optB88-vdW run on calcium dicarbide [No. 139], +3% biaxial strain parallel to (001) finished: hole mass (harmonic mean over directions) = 2.447 m_e, energy relative to the unstrained cell = 10.60 meV/atom, mean in-plane stress, positive in tension = 3.307 GPa
PBEsol run on FeAu3Cu [No. 15] finished: net moment = 0.63 μB/atom
PBEsol+SOC run on PuIn3 [Pm-3m] (remark: not the ground state) finished: net moment = 1.26 μB/atom
r²SCAN+D3(BJ) run on monoclinic aluminum orthoniobate, [010] axis strained uniaxially by +0.75% (remark: doubtful) finished: hole mass (harmonic mean over directions) = 2.962 m_e
SevenNet-l3i5 (machine-learned potential) run on TiIrO4 [Pmmm] finished: volume = 10.9 Å³/atom
HSE12s run on W3Hf2Ta3C8 [No. 10] finished: calculated band gap = 0.00 eV
PBEsol run on Ba2OTe [P4/nmm], -1% biaxial strain in the (001) plane finished: volume = 30.9 Å³/atom; vs experiment: unstrained Ba2OTe (P4/nmm): volume = 31.49 Å³/atom (200 K, diffraction)
r²SCAN+rVV10 run on Rh4CoAl5 [No. 123] finished: density of states within about 0.2 eV of the Fermi level = 0.221 states/eV per atom, spin polarisation near the Fermi level = 17.70 %, largest spin moment on one atom = 0.714 μB